Computed values

With r²SCAN+rVV10, we obtain for stannite CuZn2GaSe4 (I-42m) a max. principal κ_L (300 K, BTE, r2SCAN) of 10.85 W/m-K.
With r²SCAN with the gap of HSE06, with independent particles, we obtain for orthorhombic strontium zinc oxide (Pnma) a largest principal refractive index at 532 nm of 1.97.
With r²SCAN with the gap of HSE06, with independent particles, we obtain for rhombohedral Sr3Ga2O6 (R3) an extinction coefficient k of the film at 193 nm of 0.27 and a film n at 193 nm of 2.09.
With r²SCAN+rVV10, we obtain for orthorhombic Cd2ZnTe2Se (Cmc21) a B_0 of 49 GPa.
With r²SCAN, we obtain for HfTi2 (P6/mmm) an E_form of -0.02 eV per atom.
With ensemble Monte Carlo (on r²SCAN's valleys corrected by HSE06), we obtain for chalcopyrite silver aluminum diselenide a transient electron drift velocity averaged over the initial 50 nm at 100 kV/cm of 3.03 10⁷ cm/s and an electron drift velocity at 100 kV/cm of 1.19 10⁷ cm/s.
With r²SCAN, we obtain for orthorhombic HfGe (Pnma) a mean atomic volume of 18.2 A^3/atom.
With r²SCAN, we obtain for Ho2Rh3Sn5 (Cmc21) (remark: 4f moments left out) a magnetization M of 0.00 μ_B/atom.
With r²SCAN+rVV10, we obtain for the (33-1) surface of In3AsP2 (Cc) a γ_surf of 0.79 J/m2.
Calculations on double perovskite barium indium niobate with PBEsol, on the structure from r²SCANh yield an optical dielectric constant ε_∞ (PBEsol) of 4.97.
With r²SCAN, we obtain for tetragonal V4Ga2N (I41/amd) a B_0 of 157 GPa.
Calculations on Sm2Ge2O7 (C2/m) with HSE06 yield a ρ_calc of 5.68 g/cm^3 and a formation energy ΔE_cp relative to the most competing phases of 9 meV/atom.
With phonons alone in r²SCAN, at 300 K, we obtain for monoclinic Sc6AsS3 (P21/m) an electron λ_mfp (300 K, r2SCAN, any SOC correction applied) of 2.7 nm and a ρ_ph(300 K) of 147.57 μΩ cm.
With r²SCAN, we obtain for tetragonal Gd4AsSe3 (I4/mmm) a largest atom-resolved magnetic moment of 7.04 μB, a magnetization of 0.00 T, a Fermi-level spin polarization magnitude of 0.00 % and an energy of the lowest non-ferromagnetic order relative to the ferromagnetic state of -39 meV per magnetic atom.
With r²SCAN, for the best-conducting or the mean polarisation, we obtain for Ni (Fm-3m) a lowest plasmon energy (best-conducting or mean polarization) of 5.12 eV.
With r²SCAN, we obtain for the (121) face of tetragonal CoBe4 (I4/m) (nonmagnetic calculation) a work function φ of 5.16 eV.
Calculations on orthorhombic TaSn2 (Fddd) with r²SCAN yield a shear modulus of 53 GPa and a Young's modulus of elasticity of 137 GPa.
With r²SCAN, we obtain for the (11-1) face of monoclinic Ga3AlN4 (Cm) a γ_surf of 2.01 J/m2.
With r²SCAN+rVV10, we obtain for rhombohedral Bi2In2Se5 (R3m) a B_0 of 31 GPa.
Calculations on tetragonal HZO (P-4m2) with crystal optics for second-harmonic generation (r²SCAN's bands, shifted to HSE06's gap) yield a minimum phase-matchable second-harmonic wavelength λ_SH of 299 nm, a Δn(1064 nm) of 0.108 and a spatial walk-off in the optimum phase-matching direction for SHG of 1064 nm light of 2.9 °.
With Boltzmann equation in the hybrid HSE06, we obtain for CdInPSe (Pmn21) (temperature: 300) a HSE06-BTE ⟨κ_l⟩ at 300 K of 9.23 W/m-K, a smallest eigenvalue of κ_lat (HSE06, phonon BTE, T = 300 K) of 7.65 W/m-K, a κ_L,max/κ_L,min at 300 K (HSE06, BTE) of 1.41, a mean frequency-normalised phonon linewidth at 300 K from HSE06 Boltzmann transport of 1.27 % and a relative coherence contribution to the lattice thermal conductivity at 300 K (BTE, HSE06) of 0.60 %.
Calculations on tetragonal InSnBi (I4mm) with Meep, on r²SCAN+rVV10 yield a contrast of the reticle's dense line/space pattern of 94.6 % and a mask ΔBF between two pitches of 20.0 nm.
With r²SCAN, we obtain for LiNiO2 (C2/m) (remark: the magnetic order is undecided) a largest atom-resolved magnetic moment of 0.84 μB and a Fermi-level spin polarization magnitude of 100 %.
With r²SCAN+rVV10, we obtain for the (221) face of orthorhombic RhZn6 (Cmmm) a work function φ of 4.59 eV.
Calculations on orthorhombic CsHf2Te6 (Immm) with r²SCAN+rVV10 yield a B_0 of 38 GPa.
With r²SCAN, we obtain for Cu2HgSiS4 (I-42m) (carriers: holes, per-atom: 0.1) a logarithmic average frequency of the Eliashberg function α²F(ω) from r2SCAN with 0.1 doped holes per atom of 13.7 meV.
Calculations on trigonal Ba3Sc2WO9 (P-3m1) with DD-r²SCANH with spin-orbit coupling yield a theoretical energy gap of 4.54 eV.
With r²SCAN+rVV10, we obtain for rhombohedral Ca2TeS (R3m) a ρ_calc of 2.73 g/cm^3, a formation energy ΔE_cp relative to the most competing phases of 384 meV/atom and an energy of cohesion of 4.32 eV per atom.
Calculations on orthorhombic ZnInAsTe (Pmn21) with HSE06 yield a mean atomic volume of 28.8 A^3/atom.
Calculations on hexagonal CaTa4O11 (P6322) with DD-r²SCANH with spin-orbit coupling yield a theoretical energy gap of 5.69 eV. Measurements on CaTa4O11 (P6322) find a band gap of 4.5 eV (optical transmission).
With r²SCAN, we obtain for the (10-3) face of monoclinic Gd2Cu2As3O (P21/m) a γ_surf of 0.93 J/m2.
With r²SCAN, we obtain for cubic Mo3Cr (Fm-3m) an E_form of 0.12 eV per atom.